{"compound": "KCs3BrICl2", "space_group": "P4/mmm", "system": "+4.5% shear strain between [001] and [100]", "method": "PBE", "calculated bandgap energy [eV]": 4.20}
{"compound": "ZrGeO4", "space_group": "P-4m2", "method": "GW (G0W0@PBEsol)", "calculated bandgap energy [eV]": 2.21}
{"compound": "LiCa2ReO6", "space_group": "Fm-3m", "method": "r²SCAN", "calculated bandgap energy [eV]": 2.00}
{"compound": "HgSSeZn", "space_group": "Pmm2", "system": "-3% equibiaxial strain in (001)", "method": "HSE06", "calculated bandgap energy [eV]": 1.02}
{"compound": "Ca3Pb", "space_group": "Pm-3m", "system": "-1% equibiaxial strain in (110)", "method": "MS2", "calculated bandgap energy [eV]": 0.00}
{"compound": "HfS6SnZr", "system": "2D form", "method": "HSE06", "calculated bandgap energy [eV]": 1.55}
{"compound": "Ge3O8Sn", "space_group": "Cmmm", "system": "-1.5% [001] uniaxial strain", "method": "PBEsol", "calculated bandgap energy [eV]": 0.70}
{"compound": "SSeTi", "system": "2D form, with the lattice vectors of SnSSe", "method": "HSE06", "calculated bandgap energy [eV]": 1.14}
{"compound": "GaZn2", "space_group": "I4/mmm", "method": "PBE+D3", "calculated bandgap energy [eV]": 0.00}
{"compound": "lutetium tantalate", "space_group": "P21", "method": "HSE06@PBE", "calculated bandgap energy [eV]": 5.26}
{"compound": "Ge2S2SeTe", "space_group": "P3m1", "method": "r²SCAN", "calculated bandgap energy [eV]": 0.00}
{"compound": "Bi2O3", "space_group": "R-3c", "method": "HSE03", "calculated bandgap energy [eV]": 3.01, "lab value": "Bi2O3 (α, monoclinic, P21/c): band gap 2.8 eV"}
{"compound": "alpha-quartz silica", "method": "GLLB-SC", "calculated bandgap energy [eV]": 9.80, "lab value": "band gap 9.0 eV (quartz, approximate)"}
{"compound": "cesium bismuthide", "space_group": "Fm-3m", "method": "PBEsol", "calculated bandgap energy [eV]": 0.38, "lab value": "band gap 0.55 eV (β)"}
{"compound": "B11 AgTi", "space_group": "P4/nmm", "system": "-0.75% [100] uniaxial strain", "method": "LDA", "calculated bandgap energy [eV]": 0.00}
{"compound": "Mo4S3Se5", "space_group": "Pm", "system": "-1% [100] uniaxial strain", "method": "HSE06@PBE", "calculated bandgap energy [eV]": 1.20}
{"compound": "cubic zinc sulfide", "method": "PBE+D4", "calculated bandgap energy [eV]": 2.11, "lab value": "band gap 3.54 eV (sphalerite, 298 K)"}
{"compound": "Hf2LaNaO6", "space_group": "P4/mmm", "method": "WC", "calculated bandgap energy [eV]": 3.45}
{"compound": "HfZrNi2Si4", "space_group": "Pm", "method": "r²SCAN", "calculated bandgap energy [eV]": 0.00}
{"compound": "Mn2OSe", "space_group": "C2", "system": "on the lattice of Cu2OSe", "method": "LDA", "calculated bandgap energy [eV]": 0.00}
{"compound": "Cu2SSe", "space_group": "P-6m2", "system": "12 GPa", "method": "WC", "calculated bandgap energy [eV]": 0.00}
{"compound": "W3MoSe8", "space_group": "P-6m2", "system": "-1% biaxial strain in the (0001) plane", "method": "GFN1-xTB (tight binding)", "calculated bandgap energy [eV]": 1.12}
{"compound": "Br6CsGe2Rb", "space_group": "Pm", "method": "r²SCAN", "calculated bandgap energy [eV]": 3.42}
{"compound": "zinc-blende aluminum phosphide", "space_group": "F-43m", "system": "-0.5% equibiaxial strain in (110)", "method": "HSE06", "calculated bandgap energy [eV]": 2.31, "lab value": "unstrained AlP (F-43m): band gap 2.45 eV (300 K, indirect absorption edge)"}
{"compound": "zinc-blende ZnO", "method": "revPBE+D3(BJ)", "calculated bandgap energy [eV]": 0.71, "lab value": "band gap 3.27 eV (zinc blende)"}
{"compound": "tetragonal hafnium oxide", "system": "-1% [001] uniaxial strain", "method": "TASK", "calculated bandgap energy [eV]": 5.87, "lab value": "unstrained HfO2 (phase not stated): band gap 5.8 eV (approximate value)"}
{"compound": "Ba2Ni3O7Sc", "space_group": "Pmmm", "system": "8 GPa", "method": "PBE", "calculated bandgap energy [eV]": 0.00}
{"compound": "K4PbI6", "space_group": "Pbam", "method": "HSE03", "calculated bandgap energy [eV]": 3.70}
{"compound": "HgZr3", "space_group": "Pm-3n", "method": "PBEsol", "calculated bandgap energy [eV]": 0.00}
{"compound": "hexagonal boron nitride", "method": "B3LYP", "calculated bandgap energy [eV]": 5.23, "lab value": "band gap 5.8 eV (hexagonal (h-BN), reflection)"}
{"compound": "zinc germanium nitride", "space_group": "P21/c", "method": "PBE+D3(BJ)", "calculated bandgap energy [eV]": 1.72, "lab value": "ZnGeN2 (orthorhombic, Pna21): band gap 3.3 eV"}
{"compound": "SrSnO3", "space_group": "Pm-3m", "system": "on the lattice of SrRuO3", "method": "PBEsol", "calculated bandgap energy [eV]": 2.90, "lab value": "unstrained SrSnO3 (orthorhombic, Pnma): optical gap 3.88 eV (powder, UV-Vis reflectance)"}